* Ga5AlP5Sb (P3m1), on the lattice of Ga5AlAs5Sb: PBEsol shear modulus (Hill average) 40.70 GPa, Young's modulus (Hill average) 95.08 GPa, elastic constant C11 106.3 GPa, elastic constant C12 23.04 GPa, elastic constant C13 12.39 GPa, elastic constant C33 121.2 GPa
* trigonal ZnCdSSe (P3m1), (11-20) in-plane biaxial strain of +1.5%: GLLB-SC hole mass (harmonic mean over directions) 0.406 m_e
* orthorhombic TiZrN₂Cl₂ (Pmm2): PBE+D3(BJ) (remark: doubtful) mean electronic relative permittivity 6.976, long-wavelength refractive index (mean over directions) 2.641
* trigonal Mg₆S₃Te₂Se (P31m): mBJ calculated band gap 3.16 eV
* AlB5N4P2 (P3m1): GFN1-xTB (tight binding) density of states within about 0.4 eV of the Fermi level 0.162 states/eV per atom
* tetragonal ZnPb₂SSe₂ (I-4m2), same cell size and shape as Cd₂ZnSSe₂: r2SCAN electron effective mass 0.39 m_e
* monoclinic NbLaBa₂O₆ (C2/m), (010) in-plane biaxial strain of -0.8%: r2SCAN longest distance from La to its first shell of neighbours 2.385 Å, strain normal to the (010) plane 0.715 %
* A15 V₃Ge (Pm-3n): r2SCAN density 7.032 g/cm³, mean distance to the nearest neighbour 2.440 Å, lattice constant a 4.740 Å, mean distance from the Ge site to its 12 nearest neighbours 2.650 Å [experiment: a = 4.769 Å (beta-W type (A15), X-ray diffraction)]
* orthorhombic PtCo (Imm2): EAM (force field) bulk modulus 233 GPa
* orthorhombic Ni₃B (Pnma), under uniaxial strain of -1.2% in the [010] direction: r2SCAN longest distance from B to its first shell of neighbours 2.245 Å, mean transverse strain 0.422 %
* monoclinic Sc₃Ga₃In₂N₈ (Pm): LDA calculated band gap 1.33 eV
* In2GaAlN4 (Pc), +1.6% biaxial strain in the (001) plane: PBE volume 13.9 Å³/atom
* hexagonal La₂O₃ (P-3m1): HSE06@PBE calculated smallest direct gap 5.816 eV [experiment: La2O3 (C-form, Ia-3): optical gap 5.6 eV (film, onset of strong absorption, UV absorption edge)]
* Nb2V2WMo (C2/m): SevenNet-0 (machine-learned potential) lowest optical phonon at the zone centre (negative if imaginary) 63.41 cm⁻¹
* rhombohedral SnSSe (R3m), under uniaxial strain of +0.8% in the [1-100] direction: PBEsol calculated smallest direct gap 0.535 eV
* monoclinic SnGaIn₁₀ (C2): MACE-MPA-0 (machine-learned potential) lowest optical phonon at the zone centre (negative if imaginary) 21.12 cm⁻¹
* tetragonal Sn₂LaKSe₆ (P4/mmm): PET-OMat-S (machine-learned potential) formation energy -0.77 eV/atom
* GeBi₂SeTe₃, 2D form: PW91 (remark: doubtful) ionization potential 5.25 eV
* monoclinic Al₃PAsSb (Cm): PBE (remark: doubtful) electron effective mass 0.35 m_e
* CdHgSSe (P3m1), -3% biaxial strain in the (0001) plane: optB88-vdW energy relative to the unstrained cell 12.42 meV/atom, mean in-plane stress, positive in tension -2.325 GPa
* zinc-blende CdSe (F-43m), same cell size and shape as CdS: PBEsol (remark: without LO-TO splitting) highest zone-center phonon 208 cm-1 [experiment: unstrained CdSe (zincblende, F-43m): zone-centre TO phonon 169 cm⁻¹ (300 K)]
* alpha-quartz SiO₂, (0001) in-plane biaxial strain of -2%: PBEsol calculated smallest direct gap 6.092 eV [experiment: unstrained SiO2 (P42/mnm): optical gap 8.75 eV (single crystal, 290 K, optical absorption threshold)]
* MoNb₂S₄Se₂, 2D form: PBEsol (remark: doubtful) ionization potential 5.92 eV
* NbVSi4 (P2): PBE formation energy -0.49 eV/atom